ordered Ge₀.₄Si₀.₆O₂ (C2) was studied in MACE-MPA-0 (machine-learned potential), where its atomic volume equals 22.1 A^3/atom.
Within r2SCAN+D3(BJ), InB2N3 (P-6m2) is found to have an atomic volume of 11.6 A^3/atom.
ordered Cd₀.₅Mg₀.₅O (P4/nmm) was studied in r2SCAN+rVV10, where its atomic volume equals 12.9 A^3/atom.
Within PBE+U, Er1 Gd1 Se3 (Pnma) is found to have an atomic volume of 25.0 A^3/atom.
Within GGA-PBEsol, TiTaVSi6 (P2) (-2% biaxial strain in the (001) plane) is found to have an atomic volume of 13.1 A^3/atom.
Within GGA-PBEsol, Ba1 O6 Pb1 Zr2 (P4/mmm) (under 6 GPa) is found to have an atomic volume of 14.0 A^3/atom.
Within PET-OMat-S (machine-learned potential), C2 Ta1 Ti1 (P4/mmm) (+2.4% axial strain in the [100] direction) is found to have an atomic volume of 10.9 A^3/atom.
ordered Si₀.₅Ge₀.₅C₇ (Imm2) was studied in GGA-PBE, where its atomic volume equals 7.1 A^3/atom.
Within PBEsol+D3(BJ), Ga4 S1 Se1 Te2 (P3m1) (biaxially strained by +1.2% in the (0001) plane) is found to have an atomic volume of 25.3 A^3/atom.
Within CHGNet 0.3.0 (machine-learned potential), O4 Ti1 V1 (P4̄2₁m) (biaxially strained by +0.5% in the (001) plane) is found to have an atomic volume of 10.5 A^3/atom.
Within AM05, Ca6BiPbN2 (Fm-3m) is found to have an atomic volume of 23.1 A^3/atom.
Within GGA-PBE, Ge2 Ni1 Pt2 (Amm2) is found to have an atomic volume of 15.6 A^3/atom.
Measurements on K4 P2 Zn1 (R-3m) find a volume of 34.53 Å³/atom (diffraction). K4 P2 Zn1 (C222₁) was studied in GGA-PBEsol, where its atomic volume equals 30.5 A^3/atom.
In the lab, AlAs (F-43m) shows a volume of 22.67 Å³/atom (diffraction). wurtzite AlAs was studied in GFN1-xTB (tight binding), where its atomic volume equals 21.7 A^3/atom.
Al5 Cu1 (Pmmn) (under 1.5 GPa) was studied in PET-OMat-S (machine-learned potential), where its atomic volume equals 15.4 A^3/atom.
As measured, Cu1 Ti1 (P4/mmm) at ambient pressure has a volume of 14.08 Å³/atom (diffraction). Cu1 Ti1 (P6̄m2) (under 3 GPa) was studied in MACE-MPA-0 (machine-learned potential), where its atomic volume equals 14.2 A^3/atom.
As1 Be2 K2 Sb1 (P6̄m2) was studied in PBE+D3(BJ), where its atomic volume equals 24.4 A^3/atom.
Within LDA, ordered Hf₀.₅Zr₀.₅S₂ (P3̄m1) (biaxially strained by +1.5% in the (0001) plane) is found to have an atomic volume of 21.2 A^3/atom.
O12 Te1 W3 (Cm) (under 5 GPa) was studied in r²SCAN, where its atomic volume equals 13.4 A^3/atom.
Measurements on NbRu (P4/mmm) find a volume of 15.21 Å³/atom (diffraction). tetragonal NbRu was studied in PET-OMat-S (machine-learned potential), where its atomic volume equals 16.1 A^3/atom.
B1 Ga1 N4 Sc2 (Pm) was studied in LDA, where its atomic volume equals 10.1 A^3/atom.
C2 Hf1 Si1 (P6₃mc) was studied in PW91, where its atomic volume equals 13.4 A^3/atom.
Ge1 Pd2 (P6₃/mmc) (under 4.5 GPa) was studied in r²SCAN, where its atomic volume equals 14.6 A^3/atom.
As measured, NiTi (P21/m) has a volume of 13.73 Å³/atom (diffraction). Within PET-OMat-S (machine-learned potential), B2 NiTi is found to have an atomic volume of 13.6 A^3/atom.